PBE+D3(BJ) run on SiPCl (P1, No. 1), substitutional Te impurity at the Cl site, 1 in every 10 substituted finished: ΔE_sub = 1.56 eV
PBE run on MgHgS₂, (110) surface slab, approximately 11 Å thick, {100} in cubic notation finished: work function φ = 4.86 eV
LDA run on iron phosphorus trisulfide (C2/m, No. 12), nanosheet, number of layers: 1 finished: work function φ = 5.38 eV [expt.: FePS3 (monoclinic layered, C2/m): work function 5.35 eV ((001) face, ARPES secondary electron cutoff)]
PBE run on NiAs-type chromium antimonide finished: density of states within about 0.2 eV of the Fermi energy = 0.561 states/eV per atom, average Fermi velocity = 4.552 10⁵ m/s, largest atomic spin magnetic moment = 2.802 Bohr magnetons [expt.: ordered moment 2.7 μB (B8_1 (NiAs type), for Cr, given as 2S, below Neel point, neutron diffraction)]